First-principles data

CuW2O6 (space group Pmma, #51) by r²SCAN -> formation energy -2.01 eV/atom
Cs9In5Si7O26 (space group R3) by r2SCANh -> formation energy -2.41 eV/atom
HfNb2MoS2 (space group P4mm, #99) by MS2 -> formation energy -0.83 eV/atom
TaNF2 (space group Pbca, #61) by r2SCAN+rVV10 -> formation energy -2.61 eV/atom
NaGaH4 (space group P21/c) by r²SCAN -> formation energy -0.01 eV/atom
Mg2GeO4 (magnesium orthogermanate) (space group P4_122, #91), spin-paired calculation by r2SCAN+U -> formation energy -2.50 eV/atom
TiMoSi2 (space group Pmc2_1, #26) by r²SCAN -> formation energy -0.57 eV/atom
CoPd2Te2 (space group Ibam) by GGA-PBEsol -> formation energy -0.32 eV/atom
ordered SrSn0.5Ge0.5 (space group Amm2, #38) by r2SCAN+rVV10 -> formation energy -0.76 eV/atom
GeNbO4 (space group P1, #1) by r²SCAN -> formation energy -2.27 eV/atom
B2 IrGa by r²SCAN -> formation energy -0.43 eV/atom; vs expt.: formation enthalpy = -86.6 kJ/mol (298 K, direct synthesis calorimetry)
Zr3GeO8 (space group I-42m) by r²SCAN -> formation energy -3.27 eV/atom